DFT results

## ZnFe2O4 (No. 74)
PBEsol+DMFT results
maximum dynamically screened moment of a d shell in the paramagnetic state: 4.720 Bohr magnetons
largest unscreened (instantaneous) d-shell local moment: 4.746 Bohr magnetons

## CdI2-type SiS2 (P-3m1)
MACE-MPA-0+D3(BJ) (machine-learned potential) results
formation energy: -0.68 eV/atom
expt.: SiS2 (Ibam): formation enthalpy -250 kJ/mol (298 K, thermochemical tables)

## NbIrCuAl (No. 131)
PBEsol results
density of electronic states g(E) within roughly 0.4 eV on either side of the Fermi level: 0.539 states/eV per atom
energy relative to the ordered F-43m structure: 142.9 meV/atom

## AuInGeSe4 (No. 82), constrained to the AgInGeSe4 lattice
HSE06 results
electron effective mass: 0.14 m₀

## BaAg2GeS3Se (P21)
PET-OMat-S (machine-learned potential) results
isotropic shear modulus μ (Hill approximation): 14.98 GPa
aggregate Young's modulus Y (VRH): 39.00 GPa
ν (Hill average): 0.302
polycrystalline longitudinal elastic wave velocity vl: 3.289 km/s
shear sound speed (polycrystalline): 1.752 km/s
elastic-constant Debye temperature TD: 197.8 K

## Ir2CoAl3 (P4/mmm)
r²SCAN results
stiffness matrix element C13: 149.8 GPa
stiffness matrix element C33: 377.3 GPa
stiffness matrix element C44: 146.3 GPa
largest atomic spin magnetic moment: 0.689 Bohr magnetons
ν (Hill average): 0.252
polycrystalline longitudinal elastic wave velocity vl: 6.009 km/s

## Sr4Hf3O10 (No. 139), (110) biaxial strain, ε = +1%
PBEsol results
volume per atom: 14.4 Å3/atom

## MgGa2Te4 (No. 97), under 4 GPa pressure
r2SCAN+D3(BJ) results
density of electronic states g(E) within roughly 0.2 eV on either side of the Fermi level: 0.050 states/eV per atom

## Pb2Si5C (No. 156), constrained to the Sn2Si5C lattice
PBEsol results
density of electronic states g(E) within roughly 0.2 eV on either side of the Fermi level: 0.308 states/eV per atom

## MgHfPb2O6 (No. 216)
GAM results
electron effective mass: 0.36 m₀

## SO3 (No. 14), (001) biaxial strain, ε = +3%
LDA results
calculated lowest direct bandgap: 5.476 eV

## TaO2 (No. 166)
rVV10 results
formation energy: -2.44 eV/atom